Calculated properties

r2SCAN meta-GGA gives a Cu(i)× center in cubic Co4B6O13 in I-43m (46-atom cell, from the pure elements) (remark: not the ground state) a formation energy E_f of 2.51 eV.

DFT (PBEsol) gives a neutral Pd vacancy (11-fold site) in PtPdSi in Cm (27-atom cell, from the pure elements) a formation energy E_f of 1.30 eV.

DFT (PBEsol) gives a Si(Al) center (site 1 of 4) in orthorhombic Al6As5Sb in Pmm2 (1 in 12) (remark: doubtful) an energy of substitution of 1.53 eV.

HSE06 hybrid DFT gives a V(Sb)× center (site 1 of 2) in triclinic In2PSb in P1 (36-atom cell) a computed largest E_g near the Fermi energy of 0.603 eV.

r2SCAN meta-GGA predicts that Si substituting for Al (next to 4 Sb) in In2AlAsSb2 in P3m1 (25% Si) (remark: doubtful) has a net magnetic moment of the simulation cell (spin only) of 0.199 μB and a max. atomic spin moment m_s of 0.045 μB.

r2SCAN+D3(BJ) predicts that a 2D sheet of rhombohedral Bi2CaS4 in R-3m (2 layers) has an ionisation energy of 6.37 eV.

r2SCAN meta-GGA predicts that a Ge(Ni) center in tetragonal Ni2ZrSi2 in I4/mmm (1 in 10) has an energy of substitution of 2.21 eV.

r2SCAN meta-GGA predicts that a neutral Sn-on-Au antisite (next to 3 Bi, 2 Cu and 3 Sn) in Au2Cu2Sn3Bi in P3m1 (32-atom cell, from the pure elements) has a formation energy E_f of 0.96 eV.

r2SCAN meta-GGA predicts that the triclinic AlInSe2 (100) surface in P-1 (14.8 Å film) has a computed band gap E_g of 1.22 eV.

DFT (PBEsol) gives the tetragonal SnIn8 (001) surface in I4/mmm (7.5 Å film) a surface formation energy of 0.41 J m⁻².

r2SCAN meta-GGA predicts that a neutral Ga vacancy (10-fold site) in V5Ga3 in Fmmm (32-atom cell) has an average DOS within approximately ±0.4 eV of the Fermi level of 0.683 states/eV per atom.

HSE06 hybrid DFT predicts that Se substituting for Br (next to 2 Lu) in a sheet of LuScS2Br2 (1 in 12) has a computed largest E_g near the Fermi energy of 1.626 eV, a computed occupied-unoccupied gap of 1.591 eV, a net magnetic moment of the simulation cell (spin only) of 1 μB and a max. atomic spin moment m_s of 0.692 μB.

DFT (PBEsol) predicts that CsRhSe2 in P-3m1 has a volume of 24.9 Å^3/atom.

HSE06 hybrid DFT gives the (11-20) surface of RbNbCl6 in R-3 (4.7 Å film) a computed lowest direct bandgap of 3.651 eV.

r2SCAN+D3(BJ)-ATM gives monoclinic RbPO3 in P2_1/c a heat of formation of -2.48 eV/atom. As measured, it has a formation enthalpy of -2.565 eV/atom (298.15 K, National Bureau of Standards evaluation of decomposition pressures).

SOGGA predicts that the monoclinic Cu2Au4Ba3 (110) surface in C2/m (8.5 Å film) has an average DOS within approximately ±0.2 eV of the Fermi level of 0.398 states/eV per atom.